First-principles data

| compound | space group | system | method | remark | result | measured |
|---|---|---|---|---|---|---|
| AlZnAg₂Sc₄ | R-3m, no. 166 | - | DFT-r2SCAN | - | atomic volume 20 Å3/atom | - |
| Tl2SCl4Br2 | I4/mmm | - | DFT (LDA) | - | bulk modulus K 37 GPa | - |
| InV₂Hf | P4/mmm, no. 123 | fixed HfZr₂In cell | DFT-PBEsol | - | transverse wave speed cT in a polycrystalline solid 1.691 km s⁻¹; elastic Debye temperature θD 199.8 K | - |
| C₆Cl₂N₂S₄ | P2₁/c, no. 14 | ε_biax = -1.2% in the (001) plane | DFT (LDA) | - | effective mass of electrons 1.66 m0 | - |
| WMnSr₂O₆ | P2₁/c, no. 14 | ε_biax = +2.4% in the (100) plane | PBEsol0 | not the ground state | maximum local spin moment 4.438 Bohr magnetons | unstrained WMnSr2O6 (P21/c): ordered moment 4.54 μB (for Mn, 2.4 K, neutron powder diffraction) |
| Pb₂BO₃Br | P321, no. 150 | - | LAK | - | computed band gap Eg 3.7 eV | band gap 3.33 eV (UV absorption edge) |
| Mn3CuAl4 | Pmmm | - | SevenNet-l3i5 (machine-learned potential) | - | lowest Γ-point phonon frequency excluding acoustic modes (imaginary reported as negative) 41.81 cm-1 | - |
| IrPd3 | Pm-3m | on the lattice of IrRh3 | SOGGA | doubtful | electronic DOS in a window of about ±0.2 eV centered on the Fermi energy 1.231 states/eV per atom; avg. Fermi velocity vF 3.521 10⁵ m/s | - |
| PtN2 | Pa-3 | -1.5% biaxial strain in the (111) plane | DFT-PBEsol | - | hole effective mass mh* harmonically averaged over directions 0.281 m0; strain-induced change in total energy 7.199 meV atom⁻¹; average of the two in-plane principal stresses (tension taken as positive) -8.496 GPa | - |
| GaTi₃Zr₃Hf | P3m1, no. 156 | - | DFT-PBEsol | - | atomic volume 19 Å3/atom | - |
| C₁₂Cl₈N₄S₂ | C2/m, no. 12 | at a pressure of 2 GPa | rVV10 | doubtful: the gap is so narrow that the bands may be crossed or inverted | computed band gap Eg 0.0 eV | - |
| GaAl₄Zn₃ | R-3m, no. 166 | sheared by +3.6% between the [1-100] and [11-20] axes | optB88-vdW | - | electronic DOS in a window of about ±0.2 eV centered on the Fermi energy 0.334 states/eV per atom; strain-induced change in total energy 1.592 meV atom⁻¹; shear stress 0.686 GPa | - |
| ZrPo | P6₃/mmc, no. 194 | - | r2SCAN+SOC | - | atomic volume 27 Å3/atom | volume 24.30 Å³/atom (diffraction) |
| FeLuSi | Pnma, no. 62 | - | PET-OMat-S (machine-learned potential) | - | atomic volume 16 Å3/atom | - |
| RbTl2TaSe4 | I-42m | - | GAM | - | formation energy -0.6 eV atom⁻¹ | - |
| ordered Ta₀.₅Nb₀.₅Mo | Pmmm, no. 47 | - | SOGGA | - | electronic DOS in a window of about ±0.2 eV centered on the Fermi energy 0.644 states/eV per atom; avg. Fermi velocity vF 7.035 10⁵ m/s | - |